Simulation summary

tetragonal Au8Al intermetallic in I4/mmm
functional: vdW-DF2
energy of formation: -0.07 eV per atom

orthorhombic lanthanum gallium telluride (La2GaTe) in Cmcm
functional: r²SCAN+SOC
remark: doubtful: it includes the strain energy of another functional's geometry
energy of formation: -1.25 eV per atom

tetragonal calcium titanium sulfide (CaTiS3) in I4/mcm
functional: PBEsol
energy of formation: -1.59 eV per atom

Pd2PtAgO6 in Cmmm
functional: MACE-MPA-0 (machine-learned potential)
energy of formation: -0.53 eV per atom

Ag21AlSn2 in Immm
functional: MACE-MPA-0 (machine-learned potential)
energy of formation: -0.02 eV per atom

rock salt lead telluride in Fm-3m
functional: r2SCAN
energy of formation: -0.51 eV per atom
measured: formation enthalpy -70.6 kJ/mol (at 298 K)

orthorhombic Ca2AlGa7 intermetallic in C222
functional: HSE06
remark: doubtful: it includes the strain energy of another functional's geometry
energy of formation: -0.37 eV per atom

tetragonal Ti5In4Ga intermetallic in P4/mmm
functional: MS-B86bl
remark: doubtful: it includes the strain energy of another functional's geometry
energy of formation: -0.31 eV per atom

triclinic barium strontium copper oxide (BaSrCu2O8) in P1
functional: HSE06
energy of formation: -1.06 eV per atom

tetragonal Pt5Au4 intermetallic in I4/mmm
functional: PBEsol
energy of formation: 0.06 eV per atom

Hf2ZrS2Se4 in C2/m
functional: MACE-MPA-0+D3(BJ) (machine-learned potential)
energy of formation: -1.48 eV per atom

Ti3RhCo2Ir6 in P2/m
functional: PBEsol
energy of formation: -0.63 eV per atom

tetragonal calcium zirconium phosphide (CaZrP) in P4/nmm
functional: rVV10
remark: doubtful: it includes the strain energy of another functional's geometry
energy of formation: -0.92 eV per atom

orthorhombic HfZr2 intermetallic in Cmcm
functional: GAM
remark: doubtful: it includes the strain energy of another functional's geometry
energy of formation: 0.00 eV per atom

tetragonal Ba2UMnS4O2 in I4/mmm
functional: SOGGA
energy of formation: -1.97 eV per atom

monoclinic B5N3As2 in Cm
functional: HSE06
remark: doubtful: it includes the strain energy of another functional's geometry
energy of formation: -0.20 eV per atom

monoclinic V2CuGa intermetallic in P21/m
functional: vdW-DF2
remark: doubtful: it includes the strain energy of another functional's geometry
energy of formation: 0.06 eV per atom

MoSSe in Pmma
functional: PET-OMat-S+D3(BJ) (machine-learned potential)
energy of formation: -0.85 eV per atom

ThAsS in P4/nmm
functional: TM
remark: doubtful: it includes the strain energy of another functional's geometry
energy of formation: -1.68 eV per atom

monoclinic Ag6SiGeTe8 in Pm
functional: HSE06
remark: doubtful: it includes the strain energy of another functional's geometry
energy of formation: -0.13 eV per atom

monoclinic Tl2SnF2Br2Cl2 in C2/m
functional: rev-vdW-DF2
energy of formation: -1.49 eV per atom

rhombohedral titanium vanadium nickel silicide (TiV2NiSi2) in R-3m
functional: r²SCAN+rVV10
remark: doubtful: it includes the strain energy of another functional's geometry
energy of formation: -0.06 eV per atom

Nb8Pb in I4/mmm
functional: SevenNet-0 (machine-learned potential)
energy of formation: 0.07 eV per atom

orthorhombic Co4W2Si3Ge in Amm2
functional: PBEsol
energy of formation: -0.12 eV per atom

Sb4Se3Te3 in Immm
functional: PBEsol
energy of formation: -0.03 eV per atom

Ca2Ni in Cmcm
functional: HSE06
remark: doubtful: it includes the strain energy of another functional's geometry
energy of formation: -0.03 eV per atom

monoclinic cesium thallium iodide (CsTlI4) in P21/c
functional: PBEsol
energy of formation: -0.92 eV per atom

Ba4GeTeBr2 in P2/m
functional: SG4
energy of formation: -1.48 eV per atom

tetragonal calcium gallium nitride (Ca4Ga2N) in I41/amd
functional: PET-OMAD-S (machine-learned potential)
energy of formation: -0.65 eV per atom

trigonal Ta4IrRuAl6 intermetallic in P-3m1
functional: HSE06
remark: doubtful: it includes the strain energy of another functional's geometry
energy of formation: -0.62 eV per atom

Nb4MoGe3 in I4/mcm
functional: PBEsol
energy of formation: -0.51 eV per atom

tetragonal Zr4CoGa intermetallic in P4/mcc
functional: PET-OMat-S (machine-learned potential)
energy of formation: -0.36 eV per atom